First-principles data

| Crystal | Symmetry | Functional | Remark | Volume [Å³ per atom] | experiment |
|---|---|---|---|---|---|
| Nb4Co4Si3Ge | P-43m | HSE06 | - | 14 | - |
| Al$_2$Ga$_2$Pd$_3$Sr$_2$Zn | I2$_1$2$_1$2$_1$, no. 24 | PET-OMat-S (machine-learned potential) | - | 21 | - |
| HfO$_4$Sn | Cmmm, no. 65 | HSE06 | - | 12 | - |
| Zn2HfO4 | C2/m | MS-B86bl | - | 13 | - |
| CoNaNi$_2$O$_6$ | C2/m, no. 12 | PBEsol | - | 11 | - |
| AlB$_3$N$_6$Sc$_2$ | P31m, no. 157 | PBEsol | - | 9 | - |
| Fe2Ir2Rh2Pt3 | Cm | PBEsol | not the ground state | 14 | - |
| Mg2Zn2Sn3HgTe8 | C2 | PBEsol | - | 36 | - |
| AuFeZn | P4/nmm, no. 129 | r2SCAN | - | 14 | - |
| LiLuTe$_2$ | P-3m1, no. 164 | PBEsol | - | 26 | - |
| AsRhTe | Pca2$_1$, no. 29 | r2SCAN | - | 20 | - |
| AsSc$_2$Te | R-3m, no. 166 | r2SCAN+rVV10 | - | 23 | - |
| ordered Hf$_{0.25}$Zr$_{0.75}$WAg | I4mm, no. 107 | r2SCAN | - | 18 | - |
| Au$_3$Pt | P4/mmm, no. 123 | PET-OMat-S (machine-learned potential) | - | 17 | - |
| Ag$_7$Au$_3$ | C2/m, no. 12 | PBEsol | - | 17 | - |
| AsBa$_8$H$_4$Sb$_3$ | I4mm, no. 107 | PBEsol | - | 30 | - |
| Ca4Cd2AsPSb2 | Cm | LDA | - | 25 | - |
| CsCrTe2 | R-3m | r2SCAN | - | 33 | - |
| Au$_4$InO$_8$Sb$_3$ | R-3m, no. 166 | r2SCAN | - | 17 | - |
| CaY2Cu6 | P6/mmm | PBEsol | - | 18 | - |
| La2BiTe | R-3m | r2SCAN | - | 36 | - |
| Tl2HgGeTe4 | I-42m | HSE06 | - | 33 | volume = 30.85 Å³/atom (175 K, diffraction) |
| CMo$_2$N$_3$Nb$_2$ | P2/m, no. 10 | r2SCAN | - | 10 | - |
| BaInP | Pnma, no. 62 | PBEsol | - | 29 | - |